Formula  Symmetry  System  Method  Result  measured
Hf5AlC2  P-6m2, no. 187  -  vdW-DF2  enthalpy of formation -0.60 eV per atom  -
VNbMoMn  P42/mmc, no. 131  on the lattice of VWMoMn  DFT (PBEsol)  mean density of states in a window of roughly ±0.2 eV centred on EF 0.655 states/eV per atom; maximum site-projected spin moment 0.000 μB  -
NdSe3  Cmcm, no. 63  on the lattice of NdTe3  rev-vdW-DF2  theoretical electronic band gap 0.00 eV  -
La3Ni4Ga2  C2/m, no. 12  +0.8% biaxial strain in the (100) plane  DFT (r2SCAN)  atomic volume 19.6 A^3/atom  unstrained La3Ni4Ga2 (C2/m): volume 19.89 Å³/atom (diffraction)